Calculated properties

Crystal; Space group; Theory; Remark; Result; experimental value
cubic VIr7; Fm-3m; HSE06; -; "Poisson's ratio (Voigt–Reuss–Hill average) 0.216; polycrystalline P-wave velocity 5.937 km s⁻¹; isotropic aggregate VS 3.572 km s⁻¹; Debye temperature from elastic constants 490.3 K"; -
cubic cadmium selenide; F-43m; PET-OMAD-S (machine-learned potential); -; "Poisson's ratio (Voigt–Reuss–Hill average) 0.369; polycrystalline P-wave velocity 3.539 km s⁻¹; isotropic aggregate VS 1.611 km s⁻¹; Debye temperature from elastic constants 177.7 K"; CdSe (P63mc): Poisson's ratio = 0.37, longitudinal speed of sound = 3.57 km/s (single crystal, low temperature, resonant Brillouin scattering), transverse speed of sound = 1.622 km/s (polycrystal, 295 K, ultrasonic pulse-echo), Debye temperature = 181 K
cubic cesium hexafluorotantalate; Fm-3m; PBEsol; -; Poisson's ratio (Voigt–Reuss–Hill average) 0.363; -
cubic LiScIrP; F-43m; PBEsol; -; "Poisson's ratio (Voigt–Reuss–Hill average) 0.330; polycrystalline P-wave velocity 5.138 km s⁻¹; isotropic aggregate VS 2.587 km s⁻¹; Debye temperature from elastic constants 361.1 K"; -
orthorhombic ScPtNiCu; Pmmm; PBEsol; -; "Poisson's ratio (Voigt–Reuss–Hill average) 0.316; polycrystalline P-wave velocity 4.963 km s⁻¹; isotropic aggregate VS 2.573 km s⁻¹; Debye temperature from elastic constants 358.5 K"; -
pyrite-type iridium oxide; -; PBEsol; -; "Poisson's ratio (Voigt–Reuss–Hill average) 0.300; polycrystalline P-wave velocity 6.433 km s⁻¹; isotropic aggregate VS 3.440 km s⁻¹; Debye temperature from elastic constants 537.0 K"; -
cubic SrThF6; Fm-3m; HSE06; -; Poisson's ratio (Voigt–Reuss–Hill average) 0.337; -
monoclinic FeC2N2Se2; C2/m; rVV10; not the ground state; Poisson's ratio (Voigt–Reuss–Hill average) 0.290; -
Li2CuP; F-43m; PBEsol; -; "Poisson's ratio (Voigt–Reuss–Hill average) 0.219; polycrystalline P-wave velocity 6.251 km s⁻¹; isotropic aggregate VS 3.750 km s⁻¹; Debye temperature from elastic constants 545.1 K"; -
Mo3Cr; Pm-3n; PBEsol; -; "Poisson's ratio (Voigt–Reuss–Hill average) 0.317; polycrystalline P-wave velocity 6.643 km s⁻¹; isotropic aggregate VS 3.440 km s⁻¹; Debye temperature from elastic constants 469.8 K"; -
RbLiSeO4; F-43m; PBEsol; -; Poisson's ratio (Voigt–Reuss–Hill average) 0.393; -
ZnB2O4; C2/c; PBEsol; doubtful: two programs disagree under PBEsol; "Poisson's ratio (Voigt–Reuss–Hill average) 0.279; polycrystalline P-wave velocity 6.778 km s⁻¹"; -